DFT results

AuGaO₃ (space group Pmma, no. 51); r2SCAN+rVV10; static dielectric constant κ: 10
Tl₄GeO₄ (space group I4₁/a, no. 88); G0W0 with spin-orbit coupling; calculated band gap Eg: 3.1 eV
cadmium thiogallate (CdGa₂S₄); a calculation of effective masses (r2SCAN on HSE06's structure, without spin-orbit coupling); hole effective mass in the lightest direction: 1.25 m0; highest hole effective mass in any crystal direction: 1.41 m0; vertical energy spacing from the valence band edge to the next band below: 0.04 eV; smallest splitting between the lowest and next conduction bands near the conduction band minimum: 1.21 eV; minimum splitting between the top two valence bands near the VBM: 0.00 eV; vs observed: hole mass = 0.59 m_e (single crystal, 10 K, analysis of measured exciton spectra)
CsTaTeO₆ (space group P312, no. 149); DFT-r2SCAN; V/N: 18 A^3/atom
BaCl₂ (space group P4/nmm, no. 129); DFT-r2SCAN; V/N: 30 A^3/atom; vs observed: BaCl2 (Fm-3m): volume = 32.95 Å³/atom (diffraction)
KMg₂BiTe (space group I4mm, no. 107); r2SCAN+rVV10; density: 4.30 g cm⁻³; atomization energy per atom: 2.71 eV atom⁻¹
Pb₂TeO₅ (space group C2/c, no. 15); DFT-r2SCAN; net magnetization: 0.0 μB/atom
Zr₂N₂Se (space group P-3m1, no. 164); HSE06+D3; high-frequency dielectric constant ε∞: 8.78; lowest optical phonon frequency ω_opt(Γ): 140 cm-1; ω_max(Γ) with LO–TO splitting: 697 cm-1